Simulation summary

According to DFT (r2SCAN), CaFe2O4-type SrY₂O₄ has a calculated E_gap of 4.3 eV. Measurements on it find a band gap of 6.1 eV (vacuum-ultraviolet reflectance). At the hybrid DFT (HSE06) level, trigonal GaGeO₃ (P3̄1m) shows a calculated E_gap of 3.9 eV. According to hybrid DFT (HSE06), trigonal LaZrSbO₆ (P312) has a calculated E_gap of 5.1 eV. At the DFT (r2SCAN) level, rhombohedral Pd₄ZnAl₃ (R3̄m) shows a calculated E_gap of 0.0 eV. According to r2SCAN+rVV10, monoclinic Ge₂Te₃ (C2/m) has a calculated E_gap of 0.8 eV. At the G0W0 with spin-orbit coupling level, monoclinic Lu₂O₃ shows a calculated E_gap of 6.2 eV. As measured, Lu2O3 (Ia-3) has a band gap of 5.79 eV (optical spectra). At the hybrid DFT (HSE06) level, orthorhombic Pr₄Mg₅Ge₆ (Cmc2₁) (remark: 4f levels left out) shows a calculated E_gap of 0.0 eV. At the r2SCAN+rVV10 level, M-LiTa₃O₈ shows a calculated E_gap of 3.9 eV. At the hybrid DFT (HSE06) level, ScSbO4 (Cmmm) shows a calculated E_gap of 3.5 eV. At the hybrid DFT (HSE06) level, monoclinic Sc₃AsTe₃ (P2₁/m) (remark: without spin-orbit coupling) shows a calculated E_gap of 0.2 eV. At the HSE06+D3 level, wurtzite BeTe (P63mc) shows a calculated E_gap of 2.8 eV. Experimentally, BeTe (F-43m) has a band gap of 2.8 eV. According to hybrid DFT (HSE06), orthorhombic Ti₃GeO₈ (Amm2) has a calculated E_gap of 3.2 eV. According to hybrid DFT (HSE06), tetragonal BeCdSn₂Sb₄ (I4̄2m) (remark: without spin-orbit coupling) has a calculated E_gap of 0.1 eV. According to DFT (r2SCAN), tetragonal Ti₄NbGe₃ (I4/mcm) has a calculated E_gap of 0.0 eV. According to hybrid DFT (HSE06), rhombohedral Ge₂TeSe (R3m) has a calculated E_gap of 0.8 eV. According to hybrid DFT (HSE06), antifluorite K₂Te has a calculated E_gap of 3.0 eV. At the DFT (r2SCAN) level, Mg2GeO4 (C2/m) shows a calculated E_gap of 3.4 eV. In experiments on Mg2GeO4 (spinel, Fd-3m), the optical gap is 5.1 eV (film, spectroscopic ellipsometry). At the HSEsol level, orthorhombic CsEr₃Se₅ (Pnma) (remark: 4f levels left out) shows a calculated E_gap of 2.1 eV. At the hybrid DFT (HSE06) level, cubic Cs₂ScInF₆ (Fm3̄m) shows a calculated E_gap of 4.9 eV. According to DFT (r2SCAN), orthorhombic PaZr (Pmmn) has a calculated E_gap of 0.0 eV. According to hybrid DFT (HSE06), orthorhombic MgScCrS₄ (Imma) has a calculated E_gap of 2.5 eV. At the hybrid DFT (HSE06) level, Zn2TiON2 (Cmc21) shows a calculated E_gap of 3.4 eV. At the hybrid DFT (HSE06) level, trigonal BaGe₄O₉ (P321) shows a calculated E_gap of 5.2 eV. According to hybrid DFT (HSE06), Mg2Sn2As3P (C2) has a calculated E_gap of 1.4 eV. According to hybrid DFT (HSE06), NbSb3O8 (Pc) has a calculated E_gap of 3.1 eV. At the r2SCAN+rVV10 level, orthorhombic YNiGe₂ (Cmcm) shows a calculated E_gap of 0.0 eV. According to hybrid DFT (HSE06), rhombohedral BiFeO₃ has a calculated E_gap of 3.5 eV. According to hybrid DFT (HSE06), orthorhombic BaPdS₂ (Cmcm) has a calculated E_gap of 1.5 eV. At the hybrid DFT (HSE06) level, Sr2ZnS3 (Pnma) shows a calculated E_gap of 3.4 eV. At the hybrid DFT (HSE06) level, orthorhombic Rb₂AlH₂F₃ (Cmmm) shows a calculated E_gap of 5.8 eV. According to DD-RSH-CAM with spin-orbit coupling, rhombohedral Zn₃InGaO₆ (R3m) has a calculated E_gap of 4.2 eV. Experimentally, Zn3InGaO6 (amorphous) has an optical gap of 2.95 eV (298 K, nominal target composition, film Zn content differs, Tauc plot). At the PBE0 level, monoclinic Dy₂SiO₅ (C2/c) (remark: 4f levels left out) shows a calculated E_gap of 7.1 eV.